monoclinic HfNbNiSi₂ in #12, neutral native hafnium interstitial (Hfᵢ), 30-atom cell by r2SCAN → largest shift of a host atom 2.022 Å
tetragonal V₃Rh₂ in #139, (110) surface, 8.3 Å film by r2SCAN → density of states within about 0.2 eV of the Fermi level 1.372 states/eV per atom
cubic CoNiAs in #216, (110) surface, 3.8 Å film by r2SCAN → density of states within about 0.2 eV of the Fermi level 0.799 states/eV per atom
tetragonal Y₂Mo₂O₇ in #141, carbon at the oxygen position (C_O) (next to 4 Y), 1 in 28 by PBEsol (remark: doubtful) → density of states within about 0.4 eV of the Fermi level 0.341 states/eV per atom, spin polarisation near the Fermi level 47.81 %, net spin moment of the cell 13.91 μB
tetragonal Fe₄AlSi₃ in #123, neutral silicon vacancy (V_Si) (site 2 of 3), 32-atom cell, from the pure elements by HSE06 (remark: doubtful: it includes the strain energy of another functional's geometry) → defect formation energy 5.3 eV
delta′-Ti₂N, (101) surface, 3.7 Å film by PET-MAD-S 1.6 (machine-learned potential) → surface energy 2.6 J/m²
rhombohedral Bi₃S₄ in #166 by rVV10 → volume 27 Å³ per atom
NiAs-type BaO in P63/mmc by r2SCAN → lattice constant a 3.787 Å, lattice constant c 6.616 Å
orthorhombic Co₂Si by SevenNet-l3i5 (machine-learned potential) → volume 11 Å³ per atom [expt.: volume = 10.89 Å³/atom (diffraction)]
MnFe3Pt4Ni8 in Pmm2 by MACE-MPA-0 (machine-learned potential) → bulk modulus 206 GPa
tetragonal Fe₂B in #140, copper at the iron position (Cu_Fe), 1 in 16 by r2SCAN (remark: doubtful) → substitution energy 0.9 eV
Sc4Co2Cu in R-3m by MS-PBEl (remark: doubtful: it includes the strain energy of another functional's geometry) → energy of formation -0.2 eV per atom